hexagonal K₃P (space group P6₃/mmc, hexagonal) by PBE+D3 (remark: doubtful: the gap is so narrow that the bands may be inverted) => electron effective mass 0.11 m_e
monoclinic Pb₆SSe₅ (space group Cm, monoclinic) by revTPSS => calculated VBM–CBM gap 1.32 eV
trigonal ordered Na₁.₅Li₁.₅Bi (space group P3m1, trigonal) by DFT-PBE (remark: without LO-TO splitting) => ω_max(Γ) 292 1/cm
layered hexagonal NSc by SCAN => enthalpy of formation -2.10 eV per atom; vs measured: NSc (Fm-3m): formation enthalpy = -285 kJ/mol (298 K)
rhombohedral ordered InGa₀.₅Al₀.₅O₃ (space group R3, rhombohedral), at 8 GPa by DFT (r2SCAN) => hole effective mass (harmonic mean over directions) 1.980 m_e
gamma'-MoC (space group P63/mmc) by PET-OMat-S (machine-learned potential) => enthalpy of formation -0.12 eV per atom; vs measured: MoC (phase not stated): formation enthalpy = -0.148 eV/atom (298.15 K)
rhombohedral AlGaO₃ (space group R3c, rhombohedral) by rev-vdW-DF2 => hole effective mass (harmonic mean over directions) 1.526 m_e
CoFe (space group P-6m2) by DFT-PBE (remark: doubtful) => N(E) within ~0.2 eV of E_F 1.864 states/eV per atom, ⟨v_F⟩ 2.381 10⁵ m/s
Fe2ZrSi2 (space group I4/mmm), +1.2% biaxial strain in the (001) plane by rev-vdW-DF2 => calculated VBM–CBM gap 0.00 eV
trigonal CuGaO₂ (space group P3m1, trigonal), at 2 GPa by DFT-PBE => a-axis length 3.209 Å, lattice parameter c 5.482 Å, density 5.612 g/cm^3, nearest-neighbor distance averaged over all atoms 1.914 Å, shortest O nearest-neighbour distance 1.833 Å, longest center-to-vertex distance in the O coordination polyhedron 2.020 Å; vs measured: CuGaO2 (R-3m) at ambient pressure: density = 6.034 g/cm³ (X-ray)
S₄SnZr, two-dimensional crystal by DFT-PBEsol => a-axis length 3.625 Å, b-axis length 6.370 Å, nearest-neighbor distance averaged over all atoms 2.545 Å, vertical distance between the top and bottom atoms 2.931 Å
rhombohedral ordered MgBeTe₀.₅Se₁.₅ (space group R3m, rhombohedral) by DFT-PBE => electron effective mass 0.19 m_e
orthorhombic ordered CsTlBr₁.₅Cl₁.₅ (space group Fmm2, orthorhombic) by DFT-PBEsol => average volume per atom 36.0 Å³ per atom
trigonal Ge₂Te₅Y₂ (space group P-3m1, trigonal) by DFT-PBEsol => calculated VBM–CBM gap 0.86 eV
monoclinic CrO₆W (space group P2₁, monoclinic) by LAK => calculated VBM–CBM gap 1.47 eV
triclinic La₄LuO₁₂Sc₃ (space group P-1, triclinic), +1.5% shear strain between [010] and [100] by DFT-PBEsol (remark: doubtful) => hole effective mass (harmonic mean over directions) 1.103 m_e
anti-Ruddlesden–Popper As₂Ca₄O (space group I4/mmm, tetragonal) by DFT-PBEsol => lowest zone-centre optic mode frequency (negative when imaginary) 103.7 1/cm
cubic Al₂NV₃ (space group P4₁32, cubic), +3% biaxial strain in the (001) plane, other dimensions held by DFT-PBEsol => N(E) within ~0.4 eV of E_F 0.660 states/eV per atom, strain-induced change in total energy 29.77 meV/atom, average of the two in-plane principal stresses (tension taken as positive) 12.70 GPa
monoclinic ordered Sn₀.₁Si₀.₄Ge₀.₅ (space group Cm, monoclinic) by DFT-PBEsol => average volume per atom 22.6 Å³ per atom
monoclinic GeN₄Si₂ (space group P2₁/m, monoclinic), +1% biaxial strain in the (100) plane by DFT-PBE => a-axis length 7.763 Å, b-axis length 3.013 Å, lattice parameter c 7.897 Å, density 3.840 g/cm^3, nearest-neighbor distance averaged over all atoms 1.763 Å, shortest N nearest-neighbour distance 1.741 Å
orthorhombic Co₂NiPd (space group Pmm2, orthorhombic) by PET-OMat-S (machine-learned potential) => enthalpy of formation 0.07 eV per atom
CuAu-ordered In₀.₅Ga₀.₅P by DFT-PBE => enthalpy of formation -0.30 eV per atom
orthorhombic O₃Pb₂ (space group Cmcm, orthorhombic), +2% uniaxial strain along [100] by PBE+D3 => electron effective mass 0.58 m_e
Ba3ZrTi2O9 (space group Pmm2) by MACE-MPA-0 (machine-learned potential) => enthalpy of formation -3.27 eV per atom
hexagonal Co₆Ge₆Mg (space group P6/mmm, hexagonal), +2.4% uniaxial strain along [11-20] by PET-OMAD-S (machine-learned potential) => strain-induced change in total energy 4.999 meV/atom, uniaxial stress (+ tensile, − compressive) 5.199 GPa
Ga4AsSb3 (space group Cm) by MACE-MPA-0 (machine-learned potential) => enthalpy of formation -0.19 eV per atom
trigonal ordered Sc₂Ga₀.₅Al₀.₅As₃ (space group P3m1, trigonal) by HSE03 => calculated VBM–CBM gap 1.41 eV
SnGeSi10 (space group Cm) by DFT-PBE => a-axis length 20.56 Å, b-axis length 3.951 Å, lattice parameter c 6.852 Å, density 2.988 g/cm^3, nearest-neighbor distance averaged over all atoms 2.383 Å, angle between the a and c axes of the conventional cell 109.4 degrees
monoclinic ordered In₀.₆Al₀.₂Ga₀.₂As (space group Cm, monoclinic) by DFT-PBEsol (remark: doubtful: the gap is so narrow that the bands may be crossed or inverted) => calculated VBM–CBM gap 0.10 eV
hexagonal GaLiO₂ (space group P6₃/mmc, hexagonal) by DFT-PBE => average volume per atom 11.2 Å³ per atom; vs measured: GaLiO2 (Pna21): volume = 10.75 Å³/atom (diffraction)
L10 FePt (space group P4/mmm), +1% biaxial strain in the (001) plane by SCAN => N(E) within ~0.2 eV of E_F 0.608 states/eV per atom, ⟨v_F⟩ 5.399 10⁵ m/s, near-E_F spin polarization -56.02 %, highest spin magnetic moment among all atomic sites 3.246 μ_B, strain-induced change in total energy 2.490 meV/atom, average of the two in-plane principal stresses (tension taken as positive) 3.201 GPa; vs measured: FePt (P4/mmm): ordered moment = 2.8 μB (for Fe, by neutron diffraction, on a bulk sample)
tetragonal Pb₃S₂Te (space group I4/mmm, tetragonal) by DFT (LDA) => average volume per atom 27.7 Å³ per atom